{"compound": "Ti2CoCu", "space_group": "P4/mmm", "system": "+2.25% shear strain between [100] and [001]", "method": "PET-OMat-S (machine-learned potential)", "energy relative to the unstrained cell [meV/atom]": 0.854, "shear stress [GPa]": 0.885}
{"compound": "Na2MnNiO4", "space_group": "I-4m2", "method": "PET-OMat-S (machine-learned potential)", "volume [Å³/atom]": 10.6}
{"compound": "AlPO4", "space_group": "I-4", "system": "(001) biaxial strain, ε = -2.25%", "method": "GLLB-SC", "electron effective mass [m_e]": 0.60}
{"compound": "Ti3Zn", "space_group": "Pmm2", "method": "PBE", "volume [Å³/atom]": 16.5}
{"compound": "ZrMoN2", "space_group": "P-6m2", "system": "(0001) biaxial strain, ε = -0.5%", "method": "r2SCAN", "volume [Å³/atom]": 12.7}
{"compound": "Ti2Sn", "space_group": "P6_3/mmc", "method": "SCAN", "calculated band gap [eV]": 0.00}
{"compound": "BiInSe2Te", "system": "sheet", "method": "PBEsol", "remark": "doubtful", "electron affinity [eV]": 4.86}
{"compound": "ordered Hf0.5Zr0.5S2", "system": "freestanding sheet, +2% equibiaxial in-plane strain", "method": "PET-MAD-S 1.6 (machine-learned potential)", "energy relative to the unstrained cell [meV/atom]": 8.471, "mean in-plane stress, positive in tension [N/m]": 1.682}
{"compound": "In2Al2AsSb3", "space_group": "Imm2", "system": "at 0.5 GPa", "method": "PBEsol", "volume [Å³/atom]": 24.4}
{"compound": "SrPbZrTiO6", "space_group": "P4mm", "method": "MACE-MPA-0 (machine-learned potential)", "volume [Å³/atom]": 13.9}
{"compound": "6H-SiC", "space_group": "P63mc", "measured": "band gap = 3.0 eV (6H, 298 K)", "method": "PBEsol", "calculated band gap [eV]": 1.92}
{"compound": "Co4Ni3Cu", "space_group": "Pmmm", "system": "at 2 GPa", "method": "r2SCAN", "magnetic moment [μB/atom]": 1.18}
{"compound": "AlB3N4", "space_group": "P3m1", "system": "(11-20) biaxial strain, ε = +2%", "method": "GFN1-xTB (tight binding)", "hole mass (harmonic mean over directions) [m_e]": 2.322, "energy relative to the unstrained cell [meV/atom]": 11.13, "mean in-plane stress, positive in tension [GPa]": 11.85}
{"compound": "CoPt2NiV4", "space_group": "Pm", "method": "LDA", "remark": "doubtful", "formation energy [eV/atom]": -0.31}
{"compound": "SiO2", "space_group": "Fddd", "measured": "SiO2 (P3221): volume = 12.54 Å³/atom (diffraction)", "method": "SevenNet-0 (machine-learned potential)", "volume [Å³/atom]": 14.0}
{"compound": "GaSe", "system": "freestanding sheet", "method": "HSE06@PBE", "ionization potential [eV]": 6.24}
{"compound": "LiGaGe", "space_group": "P63mc", "system": "+2% biaxial strain in the (0001) plane", "method": "PBEsol", "strain normal to the (0001) plane [%]": -0.699}
{"compound": "In4GaAs2Bi3", "space_group": "I-4m2", "system": "at the lattice parameters of In4GaAs2Sb3", "method": "PBE", "remark": "doubtful", "density of states within about 0.2 eV of the Fermi level [states/eV per atom]": 0.105}
{"compound": "WMoSe2S2", "space_group": "P3m1", "measured": "WMoSe2S2 (alloy, P63/mmc): optical gap = 1.74 eV (nanostructure, UV-Vis absorbance)", "method": "HSE06+D3(BJ)", "calculated smallest direct gap [eV]": 1.939}
{"compound": "wurtzite InSb", "space_group": "P63mc", "measured": "InSb (F-43m): formation enthalpy = -30.5 kJ/mol, or -0.158 eV/atom", "method": "PET-MAD-S 1.6 (machine-learned potential)", "formation energy [eV/atom]": -0.23}
{"compound": "B2NAs", "space_group": "C2/m", "method": "rVV10", "lattice constant a [Å]": 13.14, "lattice constant b [Å]": 2.663, "lattice constant c [Å]": 5.376, "density [g/cm³]": 4.061, "mean distance to the nearest neighbour [Å]": 1.641, "β of the conventional cell [°]": 106.0}
{"compound": "PtNiAl2", "space_group": "Pmn21", "system": "-4.5% uniaxial strain along [010]", "method": "PET-MAD-S 1.6 (machine-learned potential)", "volume [Å³/atom]": 13.4}
{"compound": "Ca4BiAs", "space_group": "I4mm", "system": "at 1 GPa", "method": "PBE", "volume [Å³/atom]": 30.4}
{"compound": "CoPtNi2Si4", "space_group": "Pm", "system": "-2% strain applied along the [001] axis", "method": "r2SCAN", "density of states within about 0.2 eV of the Fermi level [states/eV per atom]": 0.263, "energy relative to the unstrained cell [meV/atom]": 3.287, "uniaxial stress, positive in tension [GPa]": -4.046}